{"formula": "S3 Zr1", "sg": "P21/m, no. 11", "xc": "r²SCAN-L", "theoretical bandgap energy [eV]": 1.37, "lab value": "optical gap 2.08 eV (ZrSe3 type, single crystal, indirect exciton gap, E perpendicular to b, optical absorption)"}
{"formula": "Al2 As1 Ga3 Sb4", "sg": "Imm2, no. 44", "case": "+1.5% uniaxial strain along [010]", "xc": "evGW0@r²SCAN", "theoretical bandgap energy [eV]": 0.94}
{"formula": "Co1 Ga1 Mn1", "sg": "I4mm, no. 107", "xc": "rev-vdW-DF2", "magnetic moment [μB/atom]": 1.39}
{"formula": "KAlC2O6", "sg": "R-3", "xc": "PET-OMat-S (machine-learned potential)", "second-order elastic constant C44 [GPa]": 21.57, "ν_H": 0.245, "isotropic aggregate V_P [km s⁻¹]": 6.531, "transverse elastic wave velocity in the polycrystal [km s⁻¹]": 3.796, "θ_D from the mean sound velocity [K]": 549.6}
{"formula": "Hg4 S3 Se3 Zn2", "sg": "P3m1, no. 156", "case": "-2.25% biaxial strain in the (0001) plane", "xc": "Stillinger-Weber (force field)", "strain-induced change in total energy [meV per atom]": 8.887, "mean biaxial stress (tension positive) [GPa]": -2.526}
{"formula": "Hf1 Se3 Sr1", "sg": "P-1, no. 2", "xc": "optPBE-vdW", "atomic volume [Å³/atom]": 28.6}
{"formula": "Zr4Pt4PbGeSn2", "sg": "Cm", "xc": "MGGAC", "remark": "doubtful", "electron band mass [m₀]": 0.79}
{"formula": "scheelite-type SrMoO4", "sg": "I41/a, no. 88", "case": "+1.5% biaxial strain in the (001) plane", "xc": "PET-MAD-S 1.6 (machine-learned potential)", "atomic volume [Å³/atom]": 14.8, "lab value": "unstrained SrMoO4 (I41/a): volume 14.64 Å³/atom (298 K, diffraction)"}
{"formula": "Al4 Ti2 Zr1", "sg": "I4/mmm, no. 139", "xc": "HSE", "formation energy per atom [eV atom⁻¹]": -0.49}
{"formula": "TaV2Pd9", "sg": "P-3m1", "xc": "BLYP", "N(E) within ~0.4 eV of E_F [states/eV per atom]": 0.787, "electron spin polarization in an energy window around E_F [%]": 80.32, "largest local magnetic moment (spin contribution) [Bohr magnetons]": 1.974}
{"formula": "Sc4YN5", "sg": "I4/m", "xc": "PET-OMAD-S (machine-learned potential)", "B_0 [GPa]": 190}
{"formula": "LaY3Se6", "sg": "Fdd2", "xc": "r²SCAN", "atomic volume [Å³/atom]": 30.4}
{"formula": "F6 Hg1 Na3", "sg": "R3, no. 146", "case": "at 8 GPa", "xc": "BLYP", "remark": "doubtful: the average over energy may be far from the value at the Fermi level itself, and can even change the other way", "N(E) within ~0.2 eV of E_F [states/eV per atom]": 0.994}
{"formula": "As1 Ga3 In1 N1 P2", "sg": "Pmm2, no. 25", "xc": "r²SCAN", "a [Å]": 3.830, "cell parameter along the b axis [Å]": 7.592, "unit-cell parameter c [Å]": 5.361, "crystal density [g/cm^3]": 5.059, "nearest-neighbor distance averaged over all atoms [Å]": 2.192, "minimum first-shell distance around Ga [Å]": 1.975}
{"formula": "C1 Co2", "sg": "Pnnm, no. 58", "case": "-1.5% biaxial strain in the (001) plane", "xc": "HSE", "atomic volume [Å³/atom]": 8.5, "lab value": "unstrained C1 Co2 (Pnnm): volume 9.38 Å³/atom (diffraction)"}
{"formula": "Au1 Pd1 Sn1", "sg": "P4/nmm, no. 129", "xc": "PET-OMAD-S (machine-learned potential)", "remark": "without LO-TO splitting", "highest optical phonon frequency at Γ [cm⁻¹]": 173}
{"formula": "Mo1 Pd1 Zr2", "sg": "P4/mmm, no. 123", "xc": "r²SCAN+SOC", "atomic volume [Å³/atom]": 18.5}
{"formula": "Ag1 Mg1 Na1 Si1 Te4", "sg": "I-4, no. 82", "xc": "HISS", "electron band mass [m₀]": 0.69}
{"formula": "Ba2 N4 Ti1 Zr1", "sg": "P4mm, no. 99", "xc": "GGA-PBEsol", "remark": "without LO-TO splitting", "highest optical phonon frequency at Γ [cm⁻¹]": 768}
{"formula": "Cd1 Mg2 S2 Te3 Zn2", "sg": "Cm, no. 8", "xc": "LDA", "remark": "doubtful: it includes the strain energy of another functional's geometry", "energy of mixing ΔE_mix (reference states: Mg2Cd3S2Te3 and Mg2Zn3S2Te3, both in space group Imm2) [meV per atom]": 0.344}
{"formula": "ordered SrGa0.5Al3.5", "sg": "P-4m2, no. 115", "xc": "SevenNet-0 (machine-learned potential)", "wavenumber of the lowest-lying optical phonon at the Brillouin zone centre (negative if imaginary) [cm⁻¹]": 38.51}
{"formula": "wolframite NiWO4", "xc": "r²SCAN", "remark": "not the ground state", "atomic volume [Å³/atom]": 10.6, "lab value": "volume 10.65 Å³/atom (diffraction)"}
{"formula": "Ag2 Au1 In1", "sg": "Pmmm, no. 47", "xc": "r²SCAN", "electrical resistivity at 300 K [μΩ-cm]": 6.6}
{"formula": "ZnPbAsSb", "sg": "Cc", "case": "on the lattice of ZnSnAsSb", "xc": "r²SCAN+SOC", "N(E) within ~0.2 eV of E_F [states/eV per atom]": 0.056}
{"formula": "Be1 S3 Zn2", "sg": "Imm2, no. 44", "xc": "vdW-DF3-opt2", "harmonic mean of the directional hole effective masses [m₀]": 0.453, "G_VRH [GPa]": 42.06, "Young's modulus (Voigt–Reuss–Hill average) [GPa]": 107.6, "ν_H": 0.280, "isotropic aggregate V_P [km s⁻¹]": 6.087}
{"formula": "Be6 O1 S5", "sg": "P31m, no. 157", "case": "+1.6% biaxial strain in the (0001) plane", "xc": "PBEsol+D3(BJ)", "remark": "without LO-TO splitting", "highest optical phonon frequency at Γ [cm⁻¹]": 686}
{"formula": "CdZn4S4Te", "sg": "R3m", "xc": "MACE-MPA-0 (machine-learned potential)", "B_0 [GPa]": 54}
{"formula": "Ag2 Cs2 Se4 Ti1", "sg": "C222, no. 21", "xc": "rMS-RPBEl", "electron band mass [m₀]": 0.97}
{"formula": "K1 La1 S2", "sg": "R-3m, no. 166", "case": "-3% uniaxial strain along [1-100]", "xc": "revTPSS", "strain-induced change in total energy [meV per atom]": 5.486, "axial stress under uniaxial loading (tensile positive) [GPa]": -1.928}
{"formula": "Cd2 P1 Pb2 Sb3", "sg": "C2, no. 5", "xc": "r²SCAN", "formation energy per atom [eV atom⁻¹]": 0.01}
{"formula": "H1 I2 K1", "sg": "I4/mcm, no. 140", "xc": "PET-OMat-S (machine-learned potential)", "formation energy per atom [eV atom⁻¹]": -0.85}
{"formula": "Co1 Ga1 Ge1", "sg": "F-43m, no. 216", "xc": "PET-OMAD-S (machine-learned potential)", "atomic volume [Å³/atom]": 14.4}